Simulation summary

MoMnFeGa (F-43m) by HSE06 hybrid DFT -> calculated E<sub>gap</sub> 0.00 eV
Ca2HFBr2 (P-4m2, No. 115) by PET-MAD-S 1.6 (machine-learned potential) (remark: doubtful: it relaxed to a cell whose proportions differ from the given one's by over 8%) -> average volume per atom 20.1 Å3/atom
tr3-calcium disilicide by LAK -> density of states within about 0.2 eV of the Fermi energy 0.190 states/eV per atom, average band velocity magnitude at E<sub>F</sub> 3.793 10⁵ m/s
rhombohedral TaRu<sub>3</sub>O<sub>8</sub> (tantalum ruthenium oxide) (R-3, no. 148) by SevenNet-0 (machine-learned potential) -> average volume per atom 10.2 Å3/atom
tetragonal Ga<sub>2</sub>CS (I-42d, no. 122) by GGA-PBEsol -> static ε<sub>r</sub> 13.0
orthorhombic zirconia (ZrO<sub>2</sub>) (Pbcn, no. 60) by rigid-ion Morse (force field) -> average volume per atom 12.6 Å3/atom; vs measured: ZrO2 (P21/c): volume 11.73 Å³/atom (298 K, diffraction)
orthorhombic intermetallic Nb<sub>6</sub>Ni<sub>3</sub>Pt (Amm2, no. 38), at 8 GPa by r2SCAN meta-GGA -> a-axis lattice constant 4.030 Å, unit-cell parameter b 3.631 Å, cell length c 20.17 Å, ρ<sub>calc</sub> 10.45 g/cc, average nearest-neighbor distance 2.640 Å, average of the 12 shortest interatomic distances from the Nb site 2.788 Å
LaCoH5 (Immm), at 2 GPa by r2SCAN meta-GGA -> average volume per atom 8.6 Å3/atom
triclinic Ga<sub>4</sub>Al<sub>3</sub>As<sub>7</sub> (gallium aluminum arsenide) (P1, no. 1) by DFT-LDA -> calculated E<sub>gap</sub> 1.15 eV
tetragonal intermetallic Y<sub>3</sub>Pd<sub>2</sub>Al (P4/mmm, no. 123) by SG4 -> density of states within about 0.2 eV of the Fermi energy 0.641 states/eV per atom
tetragonal Y<sub>4</sub>SnSiS<sub>2</sub> (I-4m2, no. 119) by GGA-PBEsol -> a-axis lattice constant 5.746 Å, cell length c 11.41 Å, ρ<sub>calc</sub> 4.995 g/cc, average nearest-neighbor distance 2.804 Å
trigonal HfZrNb<sub>2</sub>N<sub>4</sub> (hafnium zirconium niobium nitride) (P3m1, no. 156) by r2SCAN+D3(BJ) (remark: doubtful: it includes the strain energy of another functional's geometry) -> formation energy from the elements -1.22 eV atom⁻¹
orthorhombic Ru<sub>5</sub>Sn<sub>2</sub>Si (ruthenium tin silicide) (Fmmm, no. 69), on the lattice of Fe5Sn2Si by GGA-PBEsol -> density of states within about 0.4 eV of the Fermi energy 0.802 states/eV per atom
tetragonal FeTi<sub>2</sub>Si<sub>2</sub> (iron titanium silicide) (P4/mbm, no. 127), +1.5% biaxial strain in the (100) plane by r2SCAN meta-GGA -> magnetic moment 0.38 Bohr magnetons per atom
trigonal TiPtSe<sub>2</sub>Te<sub>2</sub> (P3m1, no. 156) by r2SCAN+D3(BJ) -> average volume per atom 24.6 Å3/atom
rhombohedral intermetallic CsKInBi (R3m, no. 160), at 0.5 GPa by HSE06 hybrid DFT -> m<sub>e</sub>* 0.41 m₀